Ca3CuN2O (P4/mmm) | DFT-PBEsol | volume 14.5 Å³/atom
intermetallic InGa2Sn (P4/nmm) | DFT-r2SCAN | volume 22.9 Å³/atom
VMo2CrN4 (vanadium molybdenum chromium nitride) (P-6m2) | MACE-MPA-0 (machine-learned potential) | volume 9.3 Å³/atom
intermetallic MnPt6Ni5 (P2/m) | MACE-MPA-0 (machine-learned potential) | volume 13.6 Å³/atom
intermetallic CoAl3 (P-3m1) | DFT-PBEsol | volume 14.0 Å³/atom
MgZr2As2 (magnesium zirconium arsenide) (P4/mbm) | DFT-PBEsol | volume 18.9 Å³/atom
OsHBr4Cl2 (P-1) | HSE06+D3 | volume 28.5 Å³/atom
KAu3Sn3 (Pmmn) | PET-OMat-S (machine-learned potential) | volume 25.3 Å³/atom; vs lab value: volume 23.64 Å³/atom (293 K, diffraction)
Cs3ScF6 (cesium scandium fluoride) (Fm-3m) | SevenNet-0 (machine-learned potential) | volume 23.4 Å³/atom
SrMg5Se6 (strontium magnesium selenide) (C2/m) | DFT-r2SCAN | volume 22.2 Å³/atom
Zn2Si2P3Sb (C2) | optPBE-vdW | volume 21.6 Å³/atom
Pd2Te3 (palladium telluride) (C2/m) | DFT-PBEsol | volume 23.0 Å³/atom
intermetallic Y6Au5Sn (Cmmm) | PET-OMat-S (machine-learned potential) | volume 24.0 Å³/atom
intermetallic ScPtAl (Pnma) | SevenNet-l3i5 (machine-learned potential) | volume 17.8 Å³/atom
ZnSb2 (P43212) | DFT-HSE06 | volume 31.5 Å³/atom
CdHgZn3Te5 (cadmium mercury zinc telluride) (R3m) | Stillinger-Weber (force field) | volume 30.4 Å³/atom
La3CoGa3Sn2 (P-62m) | PET-OMat-S (machine-learned potential) | volume 24.6 Å³/atom
intermetallic BaMgAg (Fmmm) | PET-OMat-S (machine-learned potential) | volume 31.6 Å³/atom
MnIrCl6 (manganese iridium chloride) (C2) | DFT (LDA) | volume 20.6 Å³/atom
Mg4Ag2InGaS8 (Amm2) | PET-OMat-S (machine-learned potential) | volume 23.3 Å³/atom
L-Mg2NF | DFT-PBEsol | volume 10.9 Å³/atom; vs lab value: volume 11.00 Å³/atom (diffraction)
CaLaCuTe3 (calcium lanthanum copper telluride) (P2_1/m) | DFT-r2SCAN | volume 32.1 Å³/atom
Ba4Mg4As3PO2 (Amm2) | SevenNet-l3i5 (machine-learned potential) | volume 24.5 Å³/atom
intermetallic Rh4Pt5 (I4/mmm) | DFT-HSE06 | volume 14.4 Å³/atom
Hf2N (hafnium nitride) (P-3m1) | SevenNet-0 (machine-learned potential) | volume 15.4 Å³/atom
CsClF6 (R-3) | DFT (LDA) | volume 15.1 Å³/atom
CaSnS2 (calcium tin sulfide) (P4/mmm) | PET-MAD-S 1.6+D3(BJ) (machine-learned potential) | volume 23.7 Å³/atom
Mo2VSe6 (molybdenum vanadium selenide) (Cm) | rev-vdW-DF2 | volume 20.0 Å³/atom
Co7Ni (Immm) | SevenNet-l3i5 (machine-learned potential) | volume 10.8 Å³/atom
CSi7 (C2/m) | GFN1-xTB (tight binding) | volume 21.3 Å³/atom
K2TlBr3 (potassium thallium bromide) (Immm) | MACE-MPA-0 (machine-learned potential) | volume 38.1 Å³/atom
OsSi2 (osmium silicide) (Cmce) | DFT-r2SCAN | volume 14.1 Å³/atom